Simulation summary

Within LAK, LuYPCl (space group R3m) is found to have a computed band gap of 0.0 eV.

A two-dimensional crystal of ordered WS₀.₅Se₁.₅ (uniaxial strain εyy = +1%, y in-plane and ⊥ shortest lattice vector) was studied in r²SCAN, where its transverse strain in the plane equals -0.204 %.

Within GGA-PBE, ScYN₂ (space group P4/mmm) is found to have a lowest optical phonon at the zone centre (negative if imaginary) of -153.8 cm⁻¹.

Within SCAN, TaGeSi (space group P2) (pressurized to 8 GPa) is found to have a computed band gap of 0.0 eV. When TaGeSi (phase not stated) at ambient pressure is measured, the band gap is 0 eV (metallic, no gap).

W3MoSe8 (space group Pmm2) (+4.5% biaxial strain in the (010) plane) was studied in PBE+D3(BJ), where its lattice constant a equals 3.428 Å, its lattice constant b equals 12.56 Å, its lattice constant c equals 5.938 Å, its density equals 8.307 g/cm³, its mean distance to the nearest neighbour equals 2.563 Å and its shortest distance from Mo to its first shell of neighbours equals 2.562 Å.

Within PBE0, Hf2TiO6 (space group Immm) is found to have a computed smallest direct gap of 4.032 eV.

Within RPBE, HfN (space group P6₃/mmc) is found to have a volume of 12 Å³/atom. In experiments on HfN (Fm-3m), the volume is 11.53 Å³/atom (diffraction).

Sc₂Ga₃AlN₆ (space group P3m1) was studied in PET-OMat-S (machine-learned potential), where its energy of formation equals -0.8 eV/atom.

Within PET-OMat-S (machine-learned potential), Ti3SiGe4 (space group P-43m) is found to have a lowest optical phonon at the zone centre (negative if imaginary) of -53.31 cm⁻¹.

AuMg4As3 (space group P-6m2) was studied in GGA-PBEsol, where its volume equals 21 Å³/atom.

Within GFN1-xTB (tight binding), TiN (strained +3.6% in shear between [110] and [001]) is found to have an energy relative to the unstrained cell of 3.915 meV/atom and a shear stress of 3.745 GPa.

NaLiAsPN₄ (space group I4̄) (-0.75% axial strain in the [001] direction) was studied in GGA-PBEsol, where its mean electron mass equals 0.52 m_e.

Within GGA-PBEsol, YInGa4Al2N8 (space group Pm) (+1.2% uniaxial strain along [100]) is found to have a hole mass (harmonic mean over directions) of 0.852 m_e, an energy relative to the unstrained cell of 1.142 meV/atom and a uniaxial stress, positive in tension of 2.567 GPa.

KLaHfNbO₆ (space group F4̄3m) (pressurized to 1.5 GPa) was studied in GGA-PBEsol, where its lattice constant a equals 8.073 Å, its density equals 6.886 g/cm³, its mean distance to the nearest neighbour equals 2.169 Å, its shortest distance from Hf to its first shell of neighbours equals 2.046 Å, its longest distance from Hf to its first shell of neighbours equals 2.046 Å and its change in volume equals -0.769 %.

MoO₂ (space group Fd3̄m) (cell parameters taken from MnO₂) was studied in r²SCAN, where its bulk modulus equals 141 GPa.

Within GLLB-SC, PbSiO₃ (space group Pm3̄m) (under biaxial strain of -0.8% in the (111) plane) is found to have a hole mass (harmonic mean over directions) of 0.589 m_e.

Within GGA-PBE, PbGaSnH (space group P3m1) is found to have a computed band gap of 0.0 eV.

SrPbHf₂Se₆ (space group Amm2) was studied in MACE-MPA-0 (machine-learned potential), where its energy of formation equals -1.2 eV/atom.

InScO₃ (space group P6₃/mmc) (cell parameters taken from InGaO₃) was studied in HSE, where its computed band gap equals 4.6 eV.

Y2InN3 (space group P-3m1) was studied in PET-OMat-S+D3(BJ) (machine-learned potential) (remark: without LO-TO splitting), where its top optical phonon equals 561 cm-1.

SnPtS₂Se₂ (space group Pm) (pressurized to 8 GPa) was studied in PET-OMat-S+D3(BJ) (machine-learned potential), where its lowest optical phonon at the zone centre (negative if imaginary) equals 96.73 cm⁻¹.

Ba₂ScTaO₆ (space group P4/mmm) (under biaxial strain of -1.2% in the (001) plane) was studied in GGA-PBE, where its energy relative to the unstrained cell equals 4.749 meV/atom and its mean in-plane stress, positive in tension equals -4.279 GPa.

Hf₄Ni₇Ge₆ (space group Im3̄m) (under biaxial strain of +4.5% in the (001) plane) was studied in GGA-PBEsol, where its volume equals 15 Å³/atom.

Ca₂ZnGe₃H₂ (space group Pm) (under biaxial strain of +0.8% in the (100) plane) was studied in GGA-PBE, where its volume equals 18 Å³/atom.

Ge₃C (space group R3m) (pressurized to 8 GPa) was studied in GGA-PBE, where its volume equals 16 Å³/atom.

La₂NiO₄ (space group Fmmm) (strained +2.25% in shear between [001] and [110]) was studied in GGA-PBEsol (remark: doubtful: the gap is so narrow that the bands may be crossed or inverted), where its computed band gap equals 0.1 eV. In experiments on unstrained La2NiO4 (phase not stated), the band gap is 4.0 eV.

A two-dimensional crystal of NiTe (biaxial in-plane strain ε = +3.6%) was studied in PW91+SOC, where its density of states within about 0.2 eV of the Fermi level equals 0.934 states/eV per atom.

Bi₂Te₂Se (space group R3̄m) (under biaxial strain of -4.5% in the (0001) plane) was studied in GFN1-xTB (tight binding), where its energy relative to the unstrained cell equals 18.82 meV/atom and its mean in-plane stress, positive in tension equals -2.390 GPa.

Mn₃Fe₃Ga₂ (space group Amm2) (under biaxial strain of -1.5% in the (010) plane) was studied in GGA-PBEsol (remark: doubtful), where its density of states within about 0.2 eV of the Fermi level equals 1.012 states/eV per atom and its energy relative to the unstrained cell equals 13.51 meV/atom.

anatase TiO₂ (space group I4₁/amd) was studied in GGA-PBE, where its static permittivity equals 59. Experimentally, it has a static permittivity of 31 (anatase, 298 K, at 1 MHz).

cubic perovskite PbMoO3 (space group Pm-3m) (at 4 GPa) was studied in GGA-PBE, where its lowest optical phonon at the zone centre (negative if imaginary) equals 76.01 cm⁻¹.

Within GGA-PBEsol, CdHgSe2 (space group P-4m2) is found to have a volume of 29 Å³/atom.